Simulation summary

According to DFT (LDA), AlGaP2 (space group P-4m2) has a volume of 20 Å^3/atom.
According to DFT-PBE, NaSn2As2 (space group C2/m) has a volume of 27 Å^3/atom. When NaSn2As2 (R-3m) is measured, the volume is 25.55 Å³/atom (diffraction).
At the PET-OMAD-S (machine-learned potential) level, ordered Mg3PSb0.5As0.5 (space group C2/m, No. 12) shows a volume of 23 Å^3/atom.
According to DFT-PBE, BSb (space group F-43m) has a volume of 18 Å^3/atom.
At the DFT-PBEsol level, quartz-type germanium(IV) oxide shows a volume of 14 Å^3/atom. Measurements on it find a volume of 13.54 Å³/atom (298 K, diffraction).
According to DFT-PBE, Au4Ag (space group Immm) has a volume of 18 Å^3/atom.
According to PET-OMat-S (machine-learned potential), NaInTe2 (space group I4/mcm, No. 140) has a volume of 32 Å^3/atom. In experiments on NaInTe2 (I4/mcm), the volume is 31.53 Å³/atom (diffraction).
According to PET-MAD-S 1.6 (machine-learned potential), HgZrS3 (space group R-3c, No. 167) has a volume of 23 Å^3/atom.
According to PET-OMat-S (machine-learned potential), TaNb2Cr3N6 (space group P31m, No. 157) has a volume of 12 Å^3/atom.
At the PBE+D3(BJ) level, beta-hafnium nitride bromide shows a volume of 18 Å^3/atom. Experimentally, HfNBr (Pmmn) has a volume of 21.12 Å³/atom (diffraction).
At the DFT-PBEsol level, Al3InGa2P3As3 (space group Cm, No. 8) shows a volume of 22 Å^3/atom.
According to DFT-PBE, zircon-type yttrium orthoarsenate has a volume of 14 Å^3/atom. Measurements on it find a volume of 12.40 Å³/atom (diffraction).
According to MACE-MPA-0 (machine-learned potential), ordered Mg0.25Zn0.125Cd0.625O (space group Cm, No. 8) has a volume of 15 Å^3/atom.
At the PBE+D3(BJ) level, LaY3Ge2I4 (space group Pm) shows a volume of 33 Å^3/atom.
According to DFT-r2SCAN, ThRhGa (space group P-62m) has a volume of 20 Å^3/atom.
At the SevenNet-0 (machine-learned potential) level, CoNi3Si8 (space group Pmmm) shows a volume of 13 Å^3/atom.
According to DFT-r2SCAN, Ni3Sn4 (space group C2/m, No. 12) has a volume of 18 Å^3/atom. When Ni3Sn4 (C2/m) is measured, the volume is 17.86 Å³/atom (diffraction).
According to DFT (LDA), AlGa3Sb4 (space group P-43m) has a volume of 28 Å^3/atom.
According to DFT-PBE, purple plague (AuAl2) (space group Fm-3m) has a volume of 19 Å^3/atom. Measurements on AuAl2 (Fm-3m) find a volume of 18.00 Å³/atom (diffraction).
According to DFT-PBEsol, PdPtSi2 (space group Pmc21) has a volume of 15 Å^3/atom.
According to DFT-PBEsol, PbSnSSe (space group R3m) has a volume of 26 Å^3/atom.
At the DFT-PBE level, Zn2Sc3GaO8 (space group R-3m, No. 166) shows a volume of 12 Å^3/atom.
According to DFT-PBEsol, Ag2CuSn (space group Pmn21, No. 31) has a volume of 17 Å^3/atom.
At the DFT-PBEsol level, Sc2GaN3 (space group P-3m1, No. 164) shows a volume of 11 Å^3/atom.
At the rigid-ion Morse (force field) level, ordered Zr0.5Ti0.5O2 (space group C2, No. 5) (remark: doubtful) shows a volume of 13 Å^3/atom.
At the MACE-MPA-0 (machine-learned potential) level, K2NiF4-type Sr2VO4 shows a volume of 14 Å^3/atom. When it is measured, the volume is 13.22 Å³/atom (diffraction).
At the DFT-PBE level, Pt4GeSi3 (space group Pm) shows a volume of 16 Å^3/atom.
At the PET-OMat-S (machine-learned potential) level, ordered Si0.375Ge0.625 (space group P-43m, No. 215) shows a volume of 22 Å^3/atom.
At the DFT-PBE level, 3R-InCuO2 shows a volume of 14 Å^3/atom. As measured, InCuO2 (R-3m) has a volume of 13.60 Å³/atom (diffraction).
According to PET-MAD-S 1.6 (machine-learned potential), TiO2 (titanium(IV) oxide) (space group P3221, No. 154) has a volume of 20 Å^3/atom. Experiment gives TiO2 (P42/mnm) a volume of 10.38 Å³/atom (diffraction).
At the DFT-PBE level, PtPdGeSi (space group Pmn21) shows a volume of 16 Å^3/atom.
According to DFT (LDA), In4Ga4As4Bi3Sb (space group R3m) has a volume of 29 Å^3/atom.